{"compound": "PtSiS", "space_group": "P2₁3, #198", "method": "DFT-PBE", "calculated band-gap energy [eV]": 1.29}
{"compound": "ordered In₁.₅Al₀.₅O₃", "space_group": "R3, #146", "method": "DFT-PBEsol", "formation energy per atom [eV atom⁻¹]": -1.95}
{"compound": "iron chloride FeCl₂", "space_group": "R-3m, #166", "system": "sheet, number of layers: 2", "method": "rev-vdW-DF2", "density of electronic states g(E) within roughly 0.2 eV on either side of the Fermi level [states/eV per atom]": 0.802, "DOS spin polarization near EF [%]": -100, "maximum atom-resolved spin moment [μ_B]": 3.498}
{"compound": "lutetium ruthenium silicide LuRu₂Si₂", "space_group": "I4/mmm, #139", "method": "DFT-PBE", "lattice constant a [Å]": 4.157, "cell length c [Å]": 9.479, "volumetric mass density [g/cc]": 8.785, "average nearest-neighbor distance [Å]": 2.527, "shortest interatomic distance [Å]": 2.370, "measured": "a = 4.136, c = 9.417 Å (diffraction)"}
{"compound": "3R-LaCuO₂", "system": "Mg substituting for Cu, 1 out of 8", "method": "DFT-PBEsol", "calculated largest energy gap near the Fermi level [eV]": 1.730, "calculated energy separation between the highest filled and lowest empty states [eV]": 0.000}
{"compound": "yttrium niobium oxide YNbO₄", "space_group": "P2/c, #13", "system": "(001) slab, 5.3 Å slab", "method": "PBE0@PBE", "calculated minimum direct band gap [eV]": 6.792, "measured": "bulk YNbO4 (monoclinic fergusonite, C2/c): band gap = 4.55 eV (powder, UV-vis diffuse reflectance)"}
{"compound": "titanium germanide TiGe", "space_group": "P6₃/mmc, #194", "system": "(0001) slab, 15.2 Å slab", "method": "DFT-PBEsol", "Fermi-level density of states [states/eV per atom]": 0.499}
{"compound": "Pb3C2Ge", "space_group": "P3m1", "system": "B substituting for C (site 2 of 2), 12.5% B", "method": "DFT-PBE", "density of electronic states g(E) within roughly 0.4 eV on either side of the Fermi level [states/eV per atom]": 0.222}
{"compound": "beta-PdZn", "space_group": "P4/mmm, #123", "system": "(101) slab, 8.9 Å slab", "method": "DFT-r2SCAN", "electron work function [eV]": 4.69}
{"compound": "TaWS₂Se₂", "space_group": "P3m1, #156", "system": "neutral Ta vacancy defect, 24-atom supercell, elemental reference states", "method": "rVV10", "formation enthalpy [eV]": 3.72}
{"compound": "Zn₆S₃SeTe₂", "space_group": "P3m1, #156", "method": "RPBE", "calculated largest energy gap near the Fermi level [eV]": 0.335, "calculated energy separation between the highest filled and lowest empty states [eV]": 0.335}
{"compound": "ReNCl₄", "space_group": "I4, #79", "system": "W substituting for Re, 1 out of 4", "method": "r²SCAN+rVV10", "remark": "doubtful: it includes the strain energy of another functional's geometry", "substitution energy [eV]": -0.12}